Simulation summary

ZnPbTe₂, neutral zinc vacancy in a sheet, 36-atom cell / HISS / calculated widest band gap in the vicinity of the Fermi level: 1.991 eV / max. atomic spin moment ms: 0.156 μB
ordered Sn₀.₃₁₂₅Ge₀.₁₂₅Si₀.₅₆₂₅ (#1) / HSE06 / calculated widest band gap in the vicinity of the Fermi level: 0.235 eV / calculated ε(lowest unoccupied) − ε(highest occupied): 0.235 eV
hexagonal molybdenum ditelluride / TPSSh / calculated widest band gap in the vicinity of the Fermi level: 1.167 eV / calculated ε(lowest unoccupied) − ε(highest occupied): 1.167 eV; vs experiment: band gap = 1.0 eV (2H, bulk, indirect)
ordered MoS₁.₂₅Se₀.₅Te₀.₂₅, neutral selenium vacancy (site 2 of 2) in a sheet, 36-atom cell / HSE06 / calculated widest band gap in the vicinity of the Fermi level: 1.528 eV / calculated ε(lowest unoccupied) − ε(highest occupied): 1.528 eV
ordered CdS₀.₅Se₀.₅ (#8) / HSE06 / calculated widest band gap in the vicinity of the Fermi level: 1.791 eV / calculated ε(lowest unoccupied) − ε(highest occupied): 1.791 eV
AlFeNaH₆ (#149), neutral sodium vacancy, 72-atom cell / r2SCAN+rVV10 / calculated widest band gap in the vicinity of the Fermi level: 1.493 eV / calculated ε(lowest unoccupied) − ε(highest occupied): 0.000 eV
ordered GeS₀.₃₇₅Se₀.₅Te₀.₁₂₅ (#8) / HSE06 / calculated widest band gap in the vicinity of the Fermi level: 0.395 eV / calculated ε(lowest unoccupied) − ε(highest occupied): 0.395 eV
Ca₂SrTeO₆ (#148), fluorine on the oxygen site, 1 in 18 / GGA-PBEsol / calculated widest band gap in the vicinity of the Fermi level: 1.693 eV / calculated ε(lowest unoccupied) − ε(highest occupied): 0.351 eV
Al₃GaIn₂P₆ (#156), hafnium on the indium site (site 1 of 2), 1 in 6 / B3PW91 (remark: doubtful: the run may have ended in a false, metastable or unconverged electronic or spin state) / calculated widest band gap in the vicinity of the Fermi level: 1.076 eV / total spin moment per cell: 1 μB / max. atomic spin moment ms: 0.307 μB
MgAs₂ (#98), calcium on the magnesium site, 1 in 8 / TASK / calculated widest band gap in the vicinity of the Fermi level: 1.669 eV / calculated ε(lowest unoccupied) − ε(highest occupied): 1.669 eV
HfTiPtS6 (P3m1) / MVS / calculated widest band gap in the vicinity of the Fermi level: 0.550 eV / calculated ε(lowest unoccupied) − ε(highest occupied): 0.550 eV
CoPbO6At (P312) / M06-SX (remark: doubtful) / calculated widest band gap in the vicinity of the Fermi level: 1.525 eV
Pb₇Se₆Te (#2), neutral lead vacancy (site 4 of 4), 28-atom cell / TPSS / calculated widest band gap in the vicinity of the Fermi level: 0.699 eV / calculated ε(lowest unoccupied) − ε(highest occupied): 0.000 eV
HfZn₂O₄ (#12) / HSE06 / calculated widest band gap in the vicinity of the Fermi level: 4.548 eV / calculated ε(lowest unoccupied) − ε(highest occupied): 4.548 eV
Lu₃Y₂LaO₉ (#8), neutral lanthanum interstitial, 30-atom cell / HSE06 / calculated widest band gap in the vicinity of the Fermi level: 3.271 eV / calculated ε(lowest unoccupied) − ε(highest occupied): 0.000 eV
ordered Sn₀.₅Ge₀.₅SSe (#156) / evGW@r2SCAN (remark: doubtful) / calculated widest band gap in the vicinity of the Fermi level: 0.983 eV / calculated ε(lowest unoccupied) − ε(highest occupied): 0.983 eV
HgTl2SnI4 (C2/m), Mg substituting for Tl, 8.33% Mg / GGA-PBEsol / calculated widest band gap in the vicinity of the Fermi level: 1.324 eV / calculated ε(lowest unoccupied) − ε(highest occupied): 0.000 eV
zinc-blende cadmium telluride (#216) / HSE06 / calculated widest band gap in the vicinity of the Fermi level: 1.565 eV / calculated ε(lowest unoccupied) − ε(highest occupied): 1.565 eV; vs experiment: band gap = 1.47 eV (zinc blende, 298 K)
Cs2LiYI6 (Fm-3m), neutral Y vacancy, 40-atom cell / DSH / calculated widest band gap in the vicinity of the Fermi level: 4.033 eV
FeCaTeO₆ (#149), neutral hydrogen interstitial, 27-atom cell / HSE06 (remark: doubtful) / calculated widest band gap in the vicinity of the Fermi level: 1.144 eV
chalcopyrite copper gallium sulfide, antimony on the sulfur site, 1 in 16 / M05 (remark: doubtful: the run may have ended in a false, metastable or unconverged electronic or spin state) / calculated widest band gap in the vicinity of the Fermi level: 0.877 eV / calculated ε(lowest unoccupied) − ε(highest occupied): 0.000 eV / total spin moment per cell: 0.500 μB / max. atomic spin moment ms: 0.177 μB; vs experiment: undoped CuGaS2 (chalcopyrite, I-42d): band gap = 2.44 eV
TaBiBa₂O₆ (#148), indium on the bismuth site, 1 in 4 / GGA-PBEsol / calculated widest band gap in the vicinity of the Fermi level: 2.428 eV / calculated ε(lowest unoccupied) − ε(highest occupied): 2.428 eV; vs experiment: TaBiBa2O6 (R-3): band gap = 3.2 eV (film, 40 nm, optical absorption)
AgCsC₂ (#131) / GGA-PBEsol / calculated widest band gap in the vicinity of the Fermi level: 2.322 eV / calculated ε(lowest unoccupied) − ε(highest occupied): 2.322 eV
Cd3Hg3SeTe5 (Cm) / HSE06 / calculated widest band gap in the vicinity of the Fermi level: 0.420 eV / calculated ε(lowest unoccupied) − ε(highest occupied): 0.420 eV
ilmenite-type ZnTiO3 (R-3), Co substituting for Zn, 1 in 8 / HSE06 / calculated widest band gap in the vicinity of the Fermi level: 3.912 eV / calculated ε(lowest unoccupied) − ε(highest occupied): 3.912 eV / total spin moment per cell: 3 μB / max. atomic spin moment ms: 2.713 μB; vs experiment: undoped ZnTiO3 (R-3): band gap = 3.06 eV
HgMgTe2 (R3m), neutral Hg-on-Te antisite (next to 1 Hg and 3 Mg), 28-atom cell / HSE06@PBE / calculated widest band gap in the vicinity of the Fermi level: 1.217 eV / calculated ε(lowest unoccupied) − ε(highest occupied): 1.217 eV
Na₂BSO₄F₃ (#2) / LDA / calculated widest band gap in the vicinity of the Fermi level: 5.653 eV / calculated ε(lowest unoccupied) − ε(highest occupied): 5.653 eV
Cu2CdSnTe4 (I-42m) / revPBE0 (remark: doubtful) / calculated widest band gap in the vicinity of the Fermi level: 1.285 eV
ScYK₂Te₄ (#10), phosphorus on the tellurium site (next to 3 K, 1 Sc and 2 Y), 1 in 16 / r²SCAN / calculated widest band gap in the vicinity of the Fermi level: 1.300 eV / calculated ε(lowest unoccupied) − ε(highest occupied): 0.000 eV
Li3NbO4 (I-43m), V substituting for Nb, 1 in 4 / HSE06 / calculated widest band gap in the vicinity of the Fermi level: 4.422 eV / calculated ε(lowest unoccupied) − ε(highest occupied): 4.422 eV
chalcopyrite silver indium telluride, phosphorus on the indium site, 1 in 8 / HSE06 / calculated widest band gap in the vicinity of the Fermi level: 0.761 eV / calculated ε(lowest unoccupied) − ε(highest occupied): 0.761 eV; vs experiment: undoped AgInTe2 (I-42d): band gap = 0.96 eV
LaYSc2O6 (Pmn21), neutral Sc-on-Y antisite, 40-atom cell / HSE06 / calculated widest band gap in the vicinity of the Fermi level: 6.086 eV / calculated ε(lowest unoccupied) − ε(highest occupied): 6.086 eV